Simulation summary

* AgHg2GaSe2S2 (Fmm2): evGW@r2SCAN theoretical electronic band gap 0.64 eV
* Y2ZnGeO6 (R-3): HSE06 hybrid DFT theoretical electronic band gap 5.61 eV
* GaGe2Sb (I-42d): r2SCAN meta-GGA theoretical electronic band gap 0.00 eV
* Mg4GeS5 (I4): HSE06 hybrid DFT theoretical electronic band gap 2.13 eV
* BaMgCu2 (R3m): HSE06 hybrid DFT theoretical electronic band gap 0.00 eV
* Ba3O2Se (P-3m1), lattice parameters set to Ba3O2S values: r2SCAN meta-GGA theoretical electronic band gap 1.79 eV
* ordered GaSb0.5As0.5 (Cm): DFT-LDA (remark: doubtful: the gap is so narrow that the bands may be crossed or inverted) theoretical electronic band gap 0.07 eV; vs expt.: GaSb0.5As0.5 (alloy, F-43m): band gap 0.81 eV
* SnTiO3 (P21/m): HSE03 theoretical electronic band gap 2.85 eV; vs expt.: SnTiO3 (R-3): band gap 1.82 eV (powder, diffuse reflectance)
* Ti4Zn (I4/mmm), (100) in-plane biaxial strain of +2.4%: HSE06 hybrid DFT theoretical electronic band gap 0.00 eV
* ordered Mg0.25Cd0.25Zn0.5Te (R3m): HSE06 hybrid DFT theoretical electronic band gap 1.99 eV
* YAu5As (P4/mmm), lattice parameters set to YPt5As values: r2SCAN meta-GGA theoretical electronic band gap 0.00 eV
* Ti3Ir2Pt (P4/mmm), (001) in-plane biaxial strain of +2.4%, no out-of-plane cell relaxation: mBEEF theoretical electronic band gap 0.00 eV